Q: What does HSE06 hybrid DFT give for RbLiMnO<sub>2</sub> (rubidium lithium manganese oxide) (P-4m2)?
A: The theoretical band gap is 1.5 eV.

Q: What does r2SCAN meta-GGA give for K<sub>4</sub>Cu<sub>5</sub>O<sub>10</sub> (potassium copper oxide) (Fmmm)?
A: The energy of formation is -1.0 eV/atom.

Task: estimate the the RPA on the volume (on PBEsol's orbitals) result for Li2MgF4 (P4122).
Answer: volume by the RPA 10.06 Å³ per atom

Q: What does r2SCAN meta-GGA give for Sc2P (R-3m)?
A: The theoretical band gap is 0.0 eV.

Task: estimate the r²SCAN+rVV10 result for K2LiAs3Te3O18 (P3).
Answer: volume 14 Å³/atom

Task: estimate the r2SCAN meta-GGA result for UMoB4 (Cmmm).
Answer: size of the spin polarisation at Fermi level 0.0 %

Task: estimate the a learned potential, harmonic, on a structure that the potential relaxed and DFT didn't result for Cs2Se (Fm-3m).
Answer: lowest optical phonon at Γ (negative if imaginary) by a learned potential 62 cm⁻¹, highest phonon at Γ without the LO shift by a learned potential 98 cm⁻¹, lowest phonon among the waves that double the cell (negative if imaginary) by a learned potential 30 cm⁻¹, most imaginary phonon (negative, or 0 if there is none) by a learned potential 0 cm⁻¹, top of the phonon spectrum by a learned potential 126 cm⁻¹ and mean phonon frequency by a learned potential 67 cm⁻¹

Q: What does r²SCAN+rVV10 give for EuBiO<sub>4</sub> (europium bismuth oxide) (P2/c)?
A: The energy of formation is -2.0 eV/atom.

Task: estimate the AFQMC on cohesion (against r²SCAN) result for α-alumina.
Answer: correction by AFQMC to the cohesive energy 0.01 eV per atom

Experimentally, ZrP2 (Pnma) has a volume of 16.69 Å³/atom (diffraction).
Q: What does DFT-LDA give for zirconium diphosphide (Pnma)?
A: The volume is 16 Å³/atom.

Task: estimate the HSE06 hybrid DFT result for NaBe2(BO3)F2 (R32).
Answer: theoretical least direct gap 7.51 eV, density 2.35 g/cm³ and energy above competing phases 23 meV/atom

Task: estimate the GW (G0W0 from HSE06) result for C1 I1 Pa1 (P4/nmm) (start: HSE06).
Answer: theoretical band gap 1.8 eV

Q: What does DFT (PBE) give for LuCu3Fe4O12 (Im-3)?
A: The density is 6.79 g/cm³, the energy above competing phases is 25 meV/atom, the cohesive energy is 4.89 eV/atom and the states at Fermi level is 0.50 per eV per atom.

Task: estimate the r2SCAN meta-GGA result for Cu<sub>6</sub>ZrWS<sub>8</sub> (copper zirconium tungsten sulfide) (F-43m).
Answer: density 4.56 g/cm³, energy above competing phases 32 meV/atom and cohesive energy 4.44 eV/atom

Q: What does a learned potential, Reuss's bound at 300 K, on a structure that the potential relaxed and DFT didn't give for Cd1 F2 Mn1 O1 (Cc)?
A: The Reuss bulk modulus at 300 K by a learned potential is 79.7 GPa.

Task: estimate the r²SCAN+rVV10 result for palladium ditelluride (P-3m1).
Answer: theoretical excess of a free layer's least direct gap over its band gap 0.57 eV, depth of a free layer's highest filled level below the vacuum's 4.73 eV, step in the vacuum level across a free layer 0.00 eV, theoretical excess of a free layer's band gap over the crystal's 0.24 eV and net moment of a free layer 0 μB per nm²

As measured, SiB3 (Imma) has a band gap of 2.0 eV (diffuse reflectance).
Q: What does GW (G0W0 from r²SCAN) give for SiB3 (P2/m) (start: r²SCAN)?
A: The theoretical band gap is 2.3 eV.

Task: estimate the DFT (PBE) result for cubic silver oxide (Pn-3m).
Answer: shear modulus 2 GPa and Young's modulus 4 GPa

Task: estimate the HSEsol result for Ba2 Cl1 Sb1 (R-3m).
Answer: theoretical band gap 1.4 eV

Q: What does DFT (PBE) give for VMo<sub>2</sub>C<sub>3</sub> (vanadium molybdenum carbide) (P6<sub>3</sub>/mmc)?
A: The volume is 10 Å³/atom.

Task: estimate the r2SCAN meta-GGA result for NiCoS<sub>4</sub> (nickel cobalt sulfide) (P2/m).
Answer: energy of formation -0.4 eV/atom

Experiment gives RbAuBr4 (P21/c) a volume of 33.87 Å³/atom (diffraction).
Q: What does DFT (PBEsol) give for RbAuBr4 (P21/c)?
A: The volume is 33 Å³/atom.

Q: What does r2SCAN meta-GGA give for B40 Be7 C1 (P1)?
A: The volume is 7 Å³/atom.

Experimentally, As2O3 (P21/c) has a density of 4.02 g/cm³ (monoclinic (claudetite II)).
Q: What does r²SCAN+D4 give for claudetite (arsenic trioxide) (P2<sub>1</sub>/c)?
A: The density is 4.23 g/cm³ and the energy above competing phases is -124 meV/atom.